Task: estimate the SevenNet-0 (machine-learned potential) result for Eu$_2$Ag$_2$Al (space group Immm).
Answer: atomic volume 26.1 Å^3/atom

Q: What does r²SCAN+D3(BJ) give for InGa2AlAs4 (space group Pmm2) (+1.6% biaxial strain in the (001) plane)?
A: The atomic volume is 24.2 Å^3/atom.

Q: What does mBEEF give for TaNbW$_6$ (space group P4/mmm)?
A: The atomic volume is 15.8 Å^3/atom.

Q: What does hybrid DFT (HSE06) give for SnC (space group P42/mnm)?
A: The atomic volume is 16.7 Å^3/atom.

Task: estimate the DFT (PBEsol) result for γ-caesium lead iodide (space group Pnma).
Answer: atomic volume 43.8 Å^3/atom
In experiments on CsPbI3 (Pnma), the volume is 44.51 Å³/atom (295 K, diffraction).

Task: estimate the DFT (r2SCAN) result for Zn2Sb (space group P63/mmc).
Answer: atomic volume 20.3 Å^3/atom

Q: What does BEEF-vdW give for Ta4C2Se2TeS (space group Cm)?
A: The atomic volume is 18.6 Å^3/atom.

Q: What does PET-OMAD-S (machine-learned potential) give for aluminium monotelluride (space group Fm$\bar{3}$m) (ε_[001] = +1.5%, uniaxial)?
A: The atomic volume is 24.3 Å^3/atom.

Q: What does r²SCAN+rVV10 give for YInF$_4$ (space group C2/c)?
A: The atomic volume is 17.6 Å^3/atom.

Q: What does DFT (LDA) give for CsAu$_2$F$_3$ (space group Immm)?
A: The atomic volume is 18.5 Å^3/atom.

Q: What does r²SCAN+SOC give for Ca$_2$IrRhAg (space group Cm)?
A: The atomic volume is 21.2 Å^3/atom.

Task: estimate the DFT (PBEsol) result for SbAlPAs (space group P$\bar{4}$m2).
Answer: atomic volume 25.8 Å^3/atom

Task: estimate the optB86b-vdW result for Ti$_2$Co$_3$NiAl$_6$ (space group I4mm).
Answer: atomic volume 13.0 Å^3/atom

Task: estimate the r²SCAN-L result for Hf5TiS6 (space group P-62m) (+2% biaxial strain in the (0001) plane).
Answer: atomic volume 17.2 Å^3/atom

Q: What does N12 give for YAgZnAl$_2$ (space group I4mm)?
A: The atomic volume is 18.8 Å^3/atom.

Q: What does hybrid DFT (HSE06) give for Ca$_2$InGaN$_2$ (space group P4mm)?
A: The atomic volume is 17.1 Å^3/atom.

Task: estimate the ωB97X result for CsKMg2SbAs (space group Imm2).
Answer: atomic volume 32.8 Å^3/atom

Q: What does DFT (r2SCAN) give for MgCdZnS$_3$ (space group R3m)?
A: The atomic volume is 22.5 Å^3/atom.

Q: What does PET-OMAD-S+D3(BJ) (machine-learned potential) give for In$_2$Ga$_4$NP$_4$As (space group P1)?
A: The atomic volume is 19.8 Å^3/atom.

Q: What does WC give for SnSi$_6$C (space group Pm) (-1.5% biaxial strain parallel to (100))?
A: The atomic volume is 17.9 Å^3/atom.

Task: estimate the optB88-vdW result for stannic sulfide (space group Pnnm).
Answer: atomic volume 27.6 Å^3/atom

Q: What does DFT (r2SCAN) give for TaNbW$_8$Mo$_2$ (space group Cm)?
A: The atomic volume is 16.1 Å^3/atom.

Task: estimate the hybrid DFT (HSE06) result for CdAgZn (space group P$\bar{6}$m2).
Answer: atomic volume 18.0 Å^3/atom

Task: estimate the r²SCAN+D3(BJ) result for ZrNb$_2$WS$_8$ (space group P3m1).
Answer: atomic volume 19.8 Å^3/atom